First-principles data

## cubic Rb₂PdH₆ (Fm3̄m, #225), under 3 GPa
r2SCAN meta-GGA results
remark: without LO-TO splitting
top optical phonon: 1996 cm-1

## InGa2B2P5 (R3m), at 1.5 GPa
HSE12s+SOC results
calculated band gap: 0.75 eV

## orthorhombic Y₃BiO₄Se₂ (Amm2, #38)
mBEEF results
volume: 17.9 Å³/atom

## tetragonal Cs₄CuAg₃Po₄ (I4̄2m, #121)
r2SCAN meta-GGA results
mean electron mass: 0.13 m_e

## orthorhombic Mg₂CdS₂Se (Cmc2₁, #36)
DFT (PBEsol) results
hole mass (harmonic mean over directions): 0.666 m_e
shear modulus (Hill average): 16.49 GPa
Young's modulus (Hill average): 45.00 GPa
Poisson's ratio (Hill average): 0.364
longitudinal speed of sound in a polycrystal: 4.723 km/s

## monoclinic Ac₄N₂Te₃ (C2/m, #12)
DFT (PBEsol) results
mean distance from the Te site to its first shell of neighbours: 3.473 Å

## tetragonal V₂Ir₃Al (P4/mmm, #123)
r2SCAN meta-GGA results
volume: 13.6 Å³/atom

## SnGe3C2 (P3m1)
PBEsol+D3 results
density of states within about 0.2 eV of the Fermi level: 0.121 states/eV per atom

## monoclinic Sc₃Se₂P₂ (C2/m, #12)
N12 results
calculated band gap: 0.00 eV

## cubic ScNi₄Ga (F4̄3m, #216)
r2SCAN meta-GGA results
volume: 12.5 Å³/atom

## rhombohedral MgHgO₂ (R3̄m, #166)
SCAN+rVV10 results
volume: 13.1 Å³/atom

## monoclinic calcium metaniobate (C2/m, #12), -1% equibiaxial strain in (001)
BEEF-vdW results
volume: 14.2 Å³/atom
measured: unstrained CaNb2O6 (Pbcn): volume 12.41 Å³/atom (diffraction)

## tetragonal HfTiSi (P4/nmm, #129)
mBEEF results
density of states within about 0.2 eV of the Fermi level: 0.778 states/eV per atom

## hexagonal InPbSb (P6₃mc, #186)
WC results
volume: 30.9 Å³/atom

## AlAsO4 (P2/c)
HSE06 hybrid DFT results
volume: 8.7 Å³/atom
measured: AlAsO4 (P3121): volume 13.66 Å³/atom (diffraction)

## monoclinic Rb₂ZrCl₂Br₄ (C2/m, #12)
DFT (PBEsol) results
calculated band gap: 2.84 eV